hafnium monosilicide (HfSi), slab model of the (100) surface, ~10 Å thick, outermost Hf replaced by Pt by r²SCAN -> density of states within about 0.2 eV of the Fermi level 0.423 states/eV per atom
Bi4SSeTe4 (C2/m), sheet, 2 layers by r2SCAN+rVV10 -> ionization energy 5.29 eV
GeSiCSn (P3m1), (11-20) surface plane, slab thickness = 3.7 Å by GGA-PBEsol -> ionization energy 4.82 eV
θ-CuGa2, (0 0 1) surface plane, slab thickness = 17.3 Å by rSCAN -> density of states within about 0.2 eV of the Fermi level 0.354 states/eV per atom
FeMn (P4/mmm), (1 0 1) surface plane, slab thickness = 11.9 Å by LDA (remark: doubtful) -> work function 5.07 eV
SnSi2CGe2 (Imm2), (1 0 0) surface plane, slab thickness = 3.6 Å by GGA-PBEsol -> electron affinity 4.02 eV
WMoSe4 (C2/m), sheet, 1 layer by PET-OMAD-S+D3(BJ) (machine-learned potential) -> formation energy -0.47 eV/atom
CoCu (P4/mmm) by EAM (force field) (remark: doubtful: the cell and its end members may not have kept one structure) -> energy of mixing from Co and Cu in the Fm-3m structure 27.74 meV/atom
magnesium dihydride (MgH2) (Imma), neutral H vacancy defect (2-fold site), 72-atom host supercell by B3LYP -> computed gap between filled and empty levels 2.233 eV, net spin moment of the cell 1 μB, largest spin moment on one atom 0.022 μB
3R-copper indium oxide, (11-20) surface plane, slab thickness = 8.3 Å by GGA-PBEsol -> ionization energy 4.59 eV
GaAl4Sb5 (Cm), neutral Sb-on-Ga antisite, 50-atom cell by GGA-PBEsol -> computed gap between filled and empty levels 0.450 eV
hexagonal BaTiO3 (P63/mmc), In substituting for Ti (site 2 of 2), 1 in 6 by LDA (remark: doubtful: it includes the strain energy of another functional's geometry) -> substitution energy 6.69 eV
Li3TlTe2Se (P4/mmm) by PET-MAD-S 1.6 (machine-learned potential) -> elastic Debye temperature 194.8 K
BN (P-6m2) by r²SCAN -> computed band gap 4.89 eV; vs measured: optical gap 6.04 eV (deep-UV cryogenic micro-photoluminescence of the exciton)
ZrTiNbN3 (Imm2), neutral N vacancy defect (site 1 of 3), 30-atom host supercell by r²SCAN -> mean outward shift of the defect site's first shell of neighbours 0.034 Å, largest shift of a host atom 0.062 Å
TiCoSi (Pnma), (0 1 0) surface plane, slab thickness = 3.7 Å by GGA-PBEsol -> density of states within about 0.2 eV of the Fermi level 0.894 states/eV per atom